Simulation summary

crystal & space group & system & theory & theoretical band gap [eV] & experiment \\
\hline
palladium selenide Pd7Se2 & P2_1/c & -1.2% (010) biaxial strain & DFT-PBEsol & 0.00 & - \\
cesium silver oxide CsAgO & I4/mmm & under 4 GPa & HSE06@PBE & 2.70 & - \\
gallium aluminum nitride GaAlN2 & P3m1 & - & DFT (r2SCAN) & 3.24 & - \\
anatase TiO2 & I41/amd & -2% biaxial strain in the (100) plane & HSEsol & 3.56 & unstrained TiO2 (anatase, I41/amd): band gap = 3.14 eV (powder, single-beam photoacoustic spectroscopy) \\
In4Se3S & P3m1 & - & PBE+D3(BJ) & 0.39 & - \\
calcium tin oxide CaSnO2 & P4mm & - & PBE+D3(BJ) & 1.43 & - \\
Al3P2As & P3m1 & - & MS2 & 1.71 & - \\
Ta2IrCo5 & Amm2 & - & DFT-PBEsol & 0.00 & - \\
Zr2N2O & I4/mmm & under 3 GPa & HSE06@PBE & 2.96 & - \\
tungsten molybdenum selenide WMoSe4 & P-6m2 & - & r2SCAN+rVV10 & 0.99 & Mo0.5W0.5Se2 (monolayer, P63/mmc): optical gap = 1.65 eV (monolayer, 12 K, photoluminescence) \\
scandium gallium nitride Sc2GaN3 & Pm & - & DFT-PBEsol & 2.42 & - \\
γ-copper(I) bromide & F-43m & initial structure: zinc blende & PBE+D3(BJ) & 0.49 & band gap = 2.94 eV (cubic, 293 K) \\